Computed values

HfSSe, 2D form by SevenNet-0 (machine-learned potential) (remark: without LO-TO splitting) => highest-frequency Γ mode without LO–TO splitting 292 cm^-1
zinc-blende indium arsenide (space group F-43m) by r²SCAN (remark: without LO-TO splitting) => highest-frequency Γ mode without LO–TO splitting 210 cm^-1 [observed: highest zone-centre phonon 214.8 cm⁻¹]
rhombohedral InAlO3 (space group R3c) by MACE-MPA-0 (machine-learned potential) (remark: without LO-TO splitting) => highest-frequency Γ mode without LO–TO splitting 650 cm^-1
HgZnS2 (space group R3m), +2% biaxial strain in the (0001) plane by GGA-PBE (remark: without LO-TO splitting) => highest-frequency Γ mode without LO–TO splitting 301 cm^-1
orthorhombic Ga2NbTi (space group Pmmm), -2.25% biaxial strain in the (001) plane by DFT-LDA (remark: without LO-TO splitting) => highest-frequency Γ mode without LO–TO splitting 291 cm^-1
rhombohedral BiNbLi2O6 (space group R3) by SevenNet-l3i5 (machine-learned potential) (remark: without LO-TO splitting) => highest-frequency Γ mode without LO–TO splitting 687 cm^-1
hexagonal ordered NiP0.5As0.5 (space group P-6m2), +3% biaxial strain in the (0001) plane by PET-OMAD-S (machine-learned potential) (remark: without LO-TO splitting) => highest-frequency Γ mode without LO–TO splitting 349 cm^-1
orthorhombic ZnPbSeTe (space group Fmmm) by PET-OMat-S (machine-learned potential) (remark: without LO-TO splitting) => highest-frequency Γ mode without LO–TO splitting 142 cm^-1
tetragonal scandium niobate (space group P-4m2) by GGA-PBEsol (remark: without LO-TO splitting) => highest-frequency Γ mode without LO–TO splitting 659 cm^-1
hexagonal cobalt(II) selenide (space group P6_3/mmc), at 8 GPa by GGA-PBEsol (remark: without LO-TO splitting) => highest-frequency Γ mode without LO–TO splitting 281 cm^-1
monoclinic MgBaF2I2 (space group Cm) by PET-MAD-S 1.6 (machine-learned potential) (remark: without LO-TO splitting) => highest-frequency Γ mode without LO–TO splitting 455 cm^-1
B2 ruthenium aluminide (space group Pm-3m), -1.2% biaxial strain in the (001) plane by revTPSS (remark: without LO-TO splitting) => highest-frequency Γ mode without LO–TO splitting 339 cm^-1
Zn3Se2Te (space group Imm2) by SevenNet-l3i5 (machine-learned potential) (remark: without LO-TO splitting) => highest-frequency Γ mode without LO–TO splitting 202 cm^-1
rhombohedral ordered Ge0.25Si0.75 (space group R3m), +1% biaxial strain in the (0001) plane by GGA-PBEsol (remark: without LO-TO splitting) => highest-frequency Γ mode without LO–TO splitting 480 cm^-1 [observed: Ge0.25Si0.75 (diamond-type random alloy, Fd-3m): highest zone-centre phonon 502 cm⁻¹ (film, 300 K, Raman scattering)]
Ca2NF (space group P-3m1) by PBE+D3(BJ) (remark: without LO-TO splitting) => highest-frequency Γ mode without LO–TO splitting 523 cm^-1
4H-zinc sulfide, +0.8% biaxial strain in the (0001) plane by GGA-PBE (remark: without LO-TO splitting) => highest-frequency Γ mode without LO–TO splitting 321 cm^-1 [observed: unstrained ZnS (F-43m): highest zone-centre phonon 277 cm⁻¹ (Raman scattering at room temperature)]
trigonal VNb5Ta2N8 (space group P3m1) by PET-MAD-S 1.6 (machine-learned potential) (remark: without LO-TO splitting) => highest-frequency Γ mode without LO–TO splitting 678 cm^-1
cubic AlTi3C (space group Pm-3m) by r²SCAN (remark: without LO-TO splitting) => highest-frequency Γ mode without LO–TO splitting 693 cm^-1
trigonal Ta2ZrC3 (space group P-3m1) by PET-OMAD-S (machine-learned potential) (remark: without LO-TO splitting) => highest-frequency Γ mode without LO–TO splitting 677 cm^-1
B2NP (space group P3m1) by GGA-PBEsol (remark: without LO-TO splitting) => highest-frequency Γ mode without LO–TO splitting 970 cm^-1
monoclinic PtSnS4 (space group P2/m), -1% biaxial strain in the (100) plane by PBE+D3(BJ) (remark: without LO-TO splitting) => highest-frequency Γ mode without LO–TO splitting 337 cm^-1
SnGe2SiO8 (space group Pmmm) by rigid-ion Morse (force field) (remark: without LO-TO splitting) => highest-frequency Γ mode without LO–TO splitting 978 cm^-1
beta-AuTi3 (space group Pm-3n), -0.8% biaxial strain in the (001) plane by PET-MAD-S 1.6 (machine-learned potential) (remark: without LO-TO splitting) => highest-frequency Γ mode without LO–TO splitting 301 cm^-1
hexagonal CuSrP (space group P6_3/mmc) by MACE-MPA-0 (machine-learned potential) (remark: without LO-TO splitting) => highest-frequency Γ mode without LO–TO splitting 238 cm^-1